First-principles data

r2SCAN meta-GGA gives Ga4Bi3As (I-42m) a bulk modulus B0 of 48 GPa.
r2SCAN meta-GGA gives Hf4Ti2RhIr5Bi2Sb4 (P-4m2) a bulk modulus B0 of 160 GPa.
r2SCAN meta-GGA predicts that Hf2O (Pnnm) has a bulk modulus B0 of 183 GPa.
r2SCAN meta-GGA gives Cu2TiVMo2O12 (P1) a bulk modulus B0 of 141 GPa.
r2SCAN meta-GGA predicts that MgAl2Nb4O10 (Pnnm) has a bulk modulus B0 of 172 GPa.
r2SCAN+U predicts that Ag2Co2In(PO4)3 (C2/c) has a bulk modulus B0 of 129 GPa.
r2SCAN+rVV10 gives hexagonal La2O2S a bulk modulus B0 of 108 GPa.
r2SCAN+rVV10 gives AgTe7 (C2) a bulk modulus B0 of 25 GPa.
r2SCAN meta-GGA gives InGaAl2Bi3As (Cm) a bulk modulus B0 of 46 GPa.
r2SCAN+rVV10 gives AgTiO(AsO4) (Pna2_1) a bulk modulus B0 of 67 GPa.
r2SCAN meta-GGA predicts that V2Mn5Co2Al3 (I4mm) has a bulk modulus B0 of 112 GPa.
r2SCAN+rVV10 gives Li2GeSe3 (Cc) a bulk modulus B0 of 32 GPa.
r2SCAN meta-GGA predicts that Rb3Bi4O12 (Im-3m) has a bulk modulus B0 of 95 GPa.
r2SCAN+rVV10 predicts that Tl2PdAs4Se6S2 (P-1) has a bulk modulus B0 of 24 GPa.
r2SCAN+rVV10 gives In2SnBi2 (C2/m) a bulk modulus B0 of 46 GPa.
r2SCAN meta-GGA gives LiZr3N4 (I4/mmm) a bulk modulus B0 of 228 GPa.
r2SCAN+rVV10 gives Ag2GeTe3 (Cc) a bulk modulus B0 of 35 GPa.
r2SCAN meta-GGA predicts that LuAu3Ga2O6 (P6_3/mcm) has a bulk modulus B0 of 156 GPa.
r2SCAN meta-GGA gives Tl2Ta2SiBAsO12 (P2_12_12_1) a bulk modulus B0 of 120 GPa.
When Zr (P63/mmc) is measured, the bulk modulus is 93.55 GPa (alpha (hcp), hydrostatic synchrotron XRD in diamond anvil cell). r2SCAN+D4 predicts that alpha-Zr (P6_3/mmc) has a bulk modulus B0 of 96 GPa.
r2SCAN+rVV10 predicts that MgHgO2 (R-3m) has a bulk modulus B0 of 112 GPa.
r2SCAN meta-GGA predicts that Li2Ba3Fe4As6 (C2/m) has a bulk modulus B0 of 50 GPa.
r2SCAN+rVV10 predicts that K2Ba6Pt3 (P-3m1) has a bulk modulus B0 of 11 GPa.
In experiments on AgGaSe2 (I-42d), the bulk modulus is 65 GPa (chalcopyrite). r2SCAN+rVV10 gives chalcopyrite AgGaSe2 (I-42d) a bulk modulus B0 of 60 GPa.
r2SCAN meta-GGA predicts that FePdSb2Te2 (P2_1) has a bulk modulus B0 of 76 GPa.
r2SCAN+U predicts that MnPt3O6 (Cmmm) has a bulk modulus B0 of 217 GPa.
r2SCAN+rVV10 predicts that Ca4SnTe5 (C2/m) has a bulk modulus B0 of 42 GPa.
r2SCAN meta-GGA predicts that NiRuSi4 (P4/mmm) has a bulk modulus B0 of 171 GPa.
Experimentally, Ta (Im-3m) has a bulk modulus of 191 GPa (bcc). r2SCAN meta-GGA predicts that Ta (Im-3m) has a bulk modulus B0 of 203 GPa.
r2SCAN+U gives CuPdO3 (P-1) a bulk modulus B0 of 173 GPa.
DFT (PBEsol) gives gamma-CuBe a bulk modulus B0 of 157 GPa.
r2SCAN+rVV10 gives Bi4PdTe3 (R3m) a bulk modulus B0 of 46 GPa.